DFT results

With revTPSS, we obtain for Mg₂PbSSe₂ (C2/m, #12) a volume per atom of 22.3 Å^3/atom.

With HSE06 hybrid DFT, we obtain for AuCdNi₂ (P4/mmm, #123) (-0.5% uniaxial strain along [100]) an average DOS within approximately ±0.2 eV of the Fermi level of 0.371 states/eV per atom, an average Fermi velocity of 6.510 10⁵ m/s, a strain energy of 0.077 meV per atom and an applied uniaxial stress (σ > 0 for tension) of -0.428 GPa.

Calculations on HfMgN₂ (R-3m, #166) with GAM yield a calculated E_gap of 1.21 eV.

With DFT (PBEsol), we obtain for Nb₃Ru (P4/mmm, #123) an E_form of -0.21 eV/atom.

With HSE06+D3, we obtain for alpha-carbon monoxide (at 1.5 GPa) (remark: doubtful: two programs disagree under rVV10) a volume change of -19.44 %.

In experiments on Mg0.25Zn0.75O (alloy, wurtzite, P63mc), the band gap is 3.8 eV (film, 300 K, optical absorption). Calculations on MgZn3O4 (Cmmm) (-2.4% uniaxial strain along [100]) with HSE06 hybrid DFT yield a calculated E_gap of 3.17 eV.

With PET-OMat-S (machine-learned potential), we obtain for Al₃BP₃Sb (Amm2, #38) a shear modulus (VRH average) of 48.60 GPa, an E_Hill of 121.7 GPa, a Poisson's ratio (Voigt–Reuss–Hill average) of 0.252, a Vickers hardness (empirical model) of 7.339 GPa, a polycrystalline longitudinal elastic wave velocity vl of 6.847 km s⁻¹ and a transverse wave speed cT in a polycrystalline solid of 3.943 km s⁻¹.

Calculations on Zr2B (R3m) with MACE-MPA-0 (machine-learned potential) yield an E_form of -0.47 eV/atom.

Calculations on AgPdSr (P-6m2, #187) with mBEEF (remark: doubtful: it includes the strain energy of another functional's geometry) yield an E_form of -0.48 eV/atom.

Calculations on CuBiSe2 (R3m) with HSE06 hybrid DFT yield a volume per atom of 28.7 Å^3/atom.

Calculations on Cl₆SrTh (R-3, #148) (+2.25% shear strain between [11-20] and [0001]) with r2SCAN meta-GGA yield a calculated E_gap of 5.18 eV.

With RPA@r2SCAN, we obtain for WPt2Cu (Pmmm) an E_form of -0.19 eV/atom.

With DFT (PBEsol), we obtain for In₂SSe₂ (Imm2, #44) (remark: doubtful) a mean clamped-ion dielectric constant of 7.882 and a n_avg (long-wavelength limit, mean over directions) of 2.808.

Experimentally, BaF2 (Fm-3m) has a = 6.2 Å (298 K) and a density of 4.9 g/cm³ (CaF2 type, powder, 300 K, X-ray diffraction). With r2SCAN meta-GGA, we obtain for cubic barium fluoride (Fm-3m, #225) (started as fluorite) an a of 6.195 angstrom, a crystal density of 4.898 g/cm3, a mean NN distance of 2.683 angstrom and a minimum pair distance r_min around Ba sites of 2.683 angstrom.

Calculations on Ba₂CdF₂Se₂ (P-4m2, #115) with PET-MAD-S 1.6 (machine-learned potential) yield a lowest zone-centre optic mode frequency (negative when imaginary) of 61.04 cm^-1.

Calculations on LuO₈PSbY (I-4m2, #119) with HISS yield a calculated E_gap of 5.82 eV.

Calculations on Ga₂LaMgNi₂ (P-3m1, #164) (at 6 GPa) with PET-OMat-S (machine-learned potential) yield a volume per atom of 17.1 Å^3/atom.

With r2SCAN+rVV10, we obtain for CoGe₂ (cobalt digermanide) (P-62m, #189) an average DOS within approximately ±0.2 eV of the Fermi level of 0.588 states/eV per atom and a maximum local spin moment of 1.041 μ_B.

With PET-OMAD-S (machine-learned potential), we obtain for CdSb₂ (Pna2₁, #33) a bulk modulus K of 36 GPa.

With B1WC, we obtain for Ca₂SeTe (R-3m, #166) a calculated E_gap of 2.43 eV.

With PBEsol+D3(BJ), we obtain for NaBaSF (P4/nmm) (+3.6% uniaxial strain along [001]) a volume per atom of 21.6 Å^3/atom.

In the lab, Ba2YTaO6 (Fm-3m) shows a band gap of 4.6 eV (powder, diffuse reflectance). With r2SCAN-L, we obtain for Ba₂YTaO₆ (barium yttrium tantalate) (I4/m, #87) a calculated E_gap of 3.79 eV.

With DFT (PBEsol), we obtain for CaCdO₂ (R-3m, #166) (remark: without LO-TO splitting) an ω_max(Γ) of 453 cm^-1.

With r2SCAN meta-GGA, we obtain for LaRuSi (P4/nmm, #129) an E_form of -0.86 eV/atom.